Calculated properties

Compound	Space group	Case	Theory	Remark	Result	experiment
Y6Al2C	Fm-3m, no. 225	-	SevenNet-l3i5 (machine-learned potential)	-	G_VRH 18.01 GPa; E_VRH 48.75 GPa; single-crystal elastic constant C11 72.92 GPa; single-crystal elastic constant C12 46.70 GPa; single-crystal elastic constant C44 22.28 GPa; Poisson's ratio (Voigt–Reuss–Hill average) 0.353	-
SiGe2	Imm2, no. 44	-	MACE-MPA-0 (machine-learned potential)	-	heat of formation 0.0 eV per atom	-
TiAlO3	R-3, no. 148	lattice fixed to that of TiRuO3	PBEsol+DMFT	-	maximum long-time d-shell magnetic moment in the paramagnetic phase 0.908 Bohr magnetons; largest instantaneous d-shell moment m_inst 1.322 Bohr magnetons	-
kesterite-type copper zinc tin sulphide	-	uniaxially strained by +3% along [001]	SevenNet-l3i5 (machine-learned potential)	without LO-TO splitting	highest Γ-point phonon frequency 313 cm^-1	unstrained Cu2ZnSnS4 (I-4): highest zone-centre phonon 352 cm⁻¹ (single crystal, polarised Raman scattering)
wurtzite cadmium(II) selenide	-	(10-10) plane strained biaxially by +2%, remaining dimensions unchanged	PET-OMat-S (machine-learned potential)	-	energy difference ΔE with respect to the unstrained lattice 7.097 meV per atom; average in-plane stress (σ_xx + σ_yy)/2 (tensile > 0) 1.801 GPa	-
Rb2Mg2PBi	P4mm, no. 99	lattice fixed to that of K2Mg2PBi	B3PW91	-	calculated direct gap E_g,dir 2.022 eV	-
ordered ZnSe0.5Te0.5	R3m, no. 160	(0001) plane strained biaxially by +3%, remaining dimensions unchanged	DFT (PBEsol)	-	energy difference ΔE with respect to the unstrained lattice 15.44 meV per atom; average in-plane stress (σ_xx + σ_yy)/2 (tensile > 0) 3.535 GPa	-
SbRhF6	R-3, no. 148	-	DFT (r2SCAN)	-	volume 15 Å³/atom	-
Zr2Zn2GaSn	P-6m2, no. 187	lattice fixed to that of Zr2Zn2GaAl	optPBE-vdW	-	calculated band gap 0.0 eV	-
Li5PS	P4/mmm, no. 123	uniaxially strained by +0.8% along [001]	vdW-DF-cx	-	volume 14 Å³/atom	-
TiCrRu5Ir	Amm2	at 8 GPa	DFT (r2SCAN)	without LO-TO splitting	highest Γ-point phonon frequency 257 cm^-1	-
LaGaOSeS	P21/m, no. 11	-	BEEF-vdW	-	ΔE_mix vs. Pbcm LaGaOS2 and Pbcm LaGaOSe2 8.121 meV per atom	-